Computed values

With HSE06, we obtain for monoclinic SrFeTeO₆ (C2) a computed minimum vertical gap between the valence and conduction bands of 2.20 eV.

With HSE06, we obtain for orthorhombic LaLuO₃ (Pnma) a computed minimum vertical gap between the valence and conduction bands of 6.36 eV, a density ρ of 8.19 g/cm³ and a ΔE vs. competing phases of 9 meV/atom. Measurements on it find an optical gap of 5.6 eV (at an unstated temperature, on a single crystal).